First-principles data

TiSiN$_2$O [Cc, #9], pressurized to 8 GPa / GGA-PBEsol / volume 12.4 Å^3/atom
NiAl [R-3m] / LDA / volume 11.9 Å^3/atom; vs observed: NiAl (Pm-3m): volume 11.96 Å³/atom (diffraction)
In$_2$AlN$_2$Sb [Pm, #6] / PET-OMat-S (machine-learned potential) / shear modulus (VRH average) 22.08 GPa / polycrystalline Young's modulus (Hill) 59.69 GPa
MgSiCSe [R3m, #160], at the lattice parameters of MgGeCSe / GGA-PBEsol (remark: without LO-TO splitting) / ω$_{max}$(Γ) 969 cm^-1
PtPb$_4$C$_4$Sn [P3m1, #156] / AM05 / density of electronic states g(E) within roughly 0.2 eV on either side of the Fermi level 0.471 states/eV per atom
SnSi$_3$CGe$_3$ [Amm2, #38], +2% [010] uniaxial strain, lateral dimensions fixed / PW91+SOC / theoretical electronic band gap 0.00 eV
rock-salt InN [Fm-3m], at 10 GPa / SCAN / theoretical electronic band gap 0.75 eV; vs observed: InN (wurtzite, P63mc) at ambient pressure: band gap 0.7 eV (298 K, approximate)
AgNiSn [I4/mmm, #139] / PET-OMat-S (machine-learned potential) / elastic constant C$_{44}$ 36.77 GPa / isotropic Poisson ratio (VRH) 0.346
ordered Ga$_{0.625}$Al$_{0.375}$P$_{0.5}$As$_{0.5}$ [R3m, #160] / GGA-PBEsol / volume 21.5 Å^3/atom
PbZnSSe [R3m, #160] / vdW-DF-cx / conduction-band effective mass 0.49 m0
PdRuSi [P-62m], on the lattice of PdNiSi / GGA-PBEsol / net spin moment 0.03 Bohr magnetons per atom
InScGaAlO$_6$ [R3, #146] / GGA-PBEsol / conduction-band effective mass 0.34 m0
B2 ruthenium aluminide [Pm-3m, #221] / r²SCAN / bulk modulus B 224 GPa; vs observed: bulk modulus 208 GPa
Al$_3$PAs$_2$ [P3m1, #156] / GGA-PBE / harmonic mean of the directional hole effective masses 0.291 m0
Ti$_3$WSi$_8$ [Amm2, #38], uniaxial [100] strain of +1% / GGA-PBE / unit cell dimension a 7.229 Å / b lattice parameter 3.514 Å / cell parameter along the c axis 13.56 Å / ρ$_{calc}$ 5.324 g/cm^3 / mean nearest-neighbor separation 2.507 Å / minimum first-shell distance around Ti 2.570 Å
Ca$_3$PbF$_8$ [Cmmm, #65], biaxially strained by -1.5% in the (001) plane / PET-MAD-S 1.6 (machine-learned potential) / strain energy E$_s$ 2.834 meV/atom / mean biaxial stress (tension positive) -2.091 GPa